We ran DFT (PBE) on Pb substituting for As (next to 3 Fe and 1 Zn) in orthorhombic Na₄Fe₃ZnAs₄ (Pmm2, no. 25) (dopant: Pb, 25%) and found that its a-axis length is 3.955 Å, its lattice constant b is 8.039 Å, its c-axis lattice parameter is 7.629 Å, its mean dopant–neighbour distance over the 4 closest atoms is 2.774 Å and its atomic volume change ΔΩ/Ω_0 is 6.384 %. We ran DFT (r2SCAN) on tetragonal IrCoCuAl₃ (P4mm, no. 99) and found that its a-axis length is 2.922 Å and its c-axis lattice parameter is 8.855 Å. When Pb substituting for Al in wurtzite AlN (doped at 1 in 18, biaxially strained by -1.5% in the (0001) plane) is calculated with DFT (PBE), the a-axis length is 3.082 Å, the c-axis lattice parameter is 5.175 Å, the mean dopant–neighbour distance over the 4 closest atoms is 2.234 Å and the atomic volume change ΔΩ/Ω_0 is 2.358 %. When TaWC2 (Pmm2) is calculated with DFT (r2SCAN), the a-axis length is 2.857 Å, the lattice constant b is 2.979 Å and the c-axis lattice parameter is 5.159 Å. When Cu substituting for Pd in rhombohedral BePdF₆ (R3̄, no. 148) (substituted fraction x = 1/4) is calculated with DFT (PBE), the a-axis length is 4.835 Å, the c-axis lattice parameter is 12.73 Å, the mean dopant–neighbour distance over the 6 closest atoms is 1.968 Å and the atomic volume change ΔΩ/Ω_0 is -0.091 %. We ran DFT (PBE) on P substituting for S (next to 1 Ca and 3 Cd) in CdHgCa2S4 (P3m1) (25% P) and found that its a-axis length is 4.292 Å, its c-axis lattice parameter is 14.64 Å, its mean dopant–neighbour distance over the 4 closest atoms is 2.733 Å and its atomic volume change ΔΩ/Ω_0 is 1.105 %. We ran DFT (PBE) on monoclinic TiSiO₄ (P2, no. 3) and found that its a-axis length is 5.921 Å, its lattice constant b is 5.408 Å and its c-axis lattice parameter is 9.377 Å. When Si substituting for Ga in cubic GaP (substituted fraction x = 1/16) is calculated with DFT (PBE), the a-axis length is 5.498 Å, the mean dopant–neighbour distance over the 4 closest atoms is 2.300 Å and the atomic volume change ΔΩ/Ω_0 is -0.401 %. When trigonal CdAl₂HfO₆ (P3̄m1, no. 164) is calculated with DFT (PBE), the a-axis length is 3.405 Å and the c-axis lattice parameter is 11.45 Å. We ran rev-vdW-DF2 on α-GeSe (Pnma) and found that its a-axis length is 11.00 Å, its lattice constant b is 3.891 Å, its c-axis lattice parameter is 4.381 Å, its mass per unit volume is 5.368 g/cm^3, its average distance from each atom to its closest neighbor is 2.589 Å and its avg. interlayer spacing is 5.502 Å. In experiments on GeSe (Pnma), a = 10.842, b = 3.839, c = 4.395 Å (295 K, powder XRD, on the paper's own axes) and the density is 5.6 g/cm³ (orthorhombic, 298 K). When HfZrN2 (P4/nmm) is calculated with DFT (PBEsol), the a-axis length is 3.195 Å and the c-axis lattice parameter is 18.13 Å. We ran DFT (PBEsol) on a (10-10) film of Ta2WN3 (about 9 Å thick (on the ordered crystal's own axes)) and found that its a-axis length is 2.884 Å, its lattice constant b is 5.155 Å, its average distance from each atom to its closest neighbor is 2.013 Å and its separation of the outermost nuclei along the surface normal is 7.923 Å. When Al substituting for Si (5-fold site) in orthorhombic SrHg₂Si₂ (Imm2, no. 44) (ε_biaxial = -1.2%, strain plane (001) in the ordered-cell basis, Al doping level 12.5%) is calculated with DFT (PBE), the a-axis length is 4.013 Å, the lattice constant b is 5.168 Å, the c-axis lattice parameter is 11.45 Å, the mean dopant–neighbour distance over the 5 closest atoms is 2.635 Å and the atomic volume change ΔΩ/Ω_0 is 0.854 %. When CdZnTe2 (P3m1) is calculated with DFT (PBEsol), the a-axis length is 4.419 Å and the c-axis lattice parameter is 21.98 Å. We ran DFT (PBEsol) on Hg substituting for B in rhombohedral AlBP₂ (R3m, no. 160) (substituted fraction x = 1/7) and found that its a-axis length is 3.552 Å, its c-axis lattice parameter is 18.09 Å, its mean dopant–neighbour distance over the 4 closest atoms is 2.500 Å and its atomic volume change ΔΩ/Ω_0 is 3.801 %. When a 2D form of CdI₂ is calculated with DFT (PBE), the a-axis length is 4.332 Å, the average distance from each atom to its closest neighbor is 3.036 Å, the separation of the outermost nuclei along the surface normal is 3.443 Å and the mean interatomic distance between cadmium and its 6 nearest neighbouring atoms is 3.036 Å. We ran DFT (PBEsol) on a (001) slab of PbSe (slab thickness of about 9 Å) and found that its a-axis length is 4.363 Å, its average distance from each atom to its closest neighbor is 2.950 Å and its separation of the outermost nuclei along the surface normal is 5.970 Å. We ran DFT (PBEsol) on orthorhombic RbYOS (Pmm2, no. 25) and found that its a-axis length is 3.726 Å, its lattice constant b is 4.335 Å and its c-axis lattice parameter is 6.846 Å. We ran PBE+D3(BJ) on vulcanite (CuTe) and found that its a-axis length is 3.139 Å, its lattice constant b is 3.991 Å, its c-axis lattice parameter is 6.798 Å, its mass per unit volume is 7.453 g/cm^3, its average distance from each atom to its closest neighbor is 2.589 Å and its avg. interlayer spacing is 6.798 Å. As measured, it has a = 3.1, b = 4.02, c = 6.86 Å (diffraction, on the paper's own axes) and a density of 7.1 g/cm³ (vulcanite, calculated from X-ray cell). When triclinic GeSi₂ (P1̄, no. 2) is calculated with DFT (PBE), the a-axis length is 3.939 Å, the lattice constant b is 6.812 Å and the c-axis lattice parameter is 10.40 Å. We ran PBE+D3(BJ) on In substituting for Mo in hexagonal ordered W₀.₅Mo₀.₅S₂ (P6̄m2, no. 187) (substituted fraction x = 1/4) and found that its a-axis length is 3.222 Å, its c-axis lattice parameter is 11.96 Å, its mean dopant–neighbour distance over the 6 closest atoms is 2.541 Å and its atomic volume change ΔΩ/Ω_0 is 3.382 %. We ran DFT (PBEsol) on N substituting for O (site 2 of 3) in GeSi2O6 (C2) (4.17% N) and found that its a-axis length is 8.700 Å, its lattice constant b is 4.912 Å, its c-axis lattice parameter is 5.505 Å, its mean dopant–neighbour distance over the 2 closest atoms is 1.770 Å and its atomic volume change ΔΩ/Ω_0 is 0.238 %. When tetragonal MgTaN₂ (P4/mmm, no. 123) is calculated with DFT (r2SCAN), the a-axis length is 3.091 Å, the c-axis lattice parameter is 4.256 Å, the mass per unit volume is 9.528 g/cm^3, the average distance from each atom to its closest neighbor is 2.128 Å and the smallest interatomic separation is 2.128 Å. We ran PBE+D3(BJ) on Zn2NCl (P3m1) and found that its a-axis length is 3.439 Å, its c-axis lattice parameter is 6.445 Å, its mass per unit volume is 4.533 g/cm^3, its average distance from each atom to its closest neighbor is 2.051 Å and its avg. interlayer spacing is 6.445 Å.